Calculated properties

According to r²SCAN, ordered NaTa0.5Nb0.5O3 (P4/mmm) has a shear modulus (VRH average) of 116.9 GPa, a VRH Young's modulus of 294.9 GPa, an elastic modulus C11 of 463.3 GPa, an elastic modulus C12 of 77.72 GPa and an elastic modulus C13 of 77.67 GPa.

At the GGA-PBE level, Ca2LaRuO6 (R-3) (remark: doubtful) shows a hole effective mass (harmonic mean over directions) of 2.767 m0.

According to r²SCAN, HgFeAl4Se8 (F-43m) has a largest local magnetic moment (spin contribution) of 3.311 Bohr magnetons.

At the rSCAN level, CdS (P6_3/mmc) (+3% biaxial strain in the (11-20) plane) shows a calculated bandgap of 0.6 eV. Measurements on unstrained CdS (phase not stated) find a band gap of 2.4 eV (direct, bulk).

According to GGA-PBEsol, ordered Ga0.75Al0.25N (P3m1) (+2.4% biaxial strain in the (10-10) plane, other dimensions held) has a calculated minimum vertical band gap of 1.873 eV. When Ga0.75Al0.25N (alloy, P63mc) is measured, the band gap is 3.95 eV (film, 106 nm, 300 K, spectroscopic ellipsometry).

According to GGA-PBEsol, ordered AlAs0.75Sb0.25 (Cm) (+0.5% biaxial strain in the (010) plane) has a hole effective mass (harmonic mean over directions) of 0.204 m0.

According to MACE-MPA-0 (machine-learned potential), MnFeNi6 (P4/mmm) (+2% biaxial strain in the (001) plane) has an E_strained − E_unstrained of 6.900 meV atom⁻¹ and an average in-plane stress (tensile positive) of 4.637 GPa.

According to GGA-PBE, Si3Ge5 (Cm) has a V/N of 22 Å³/atom.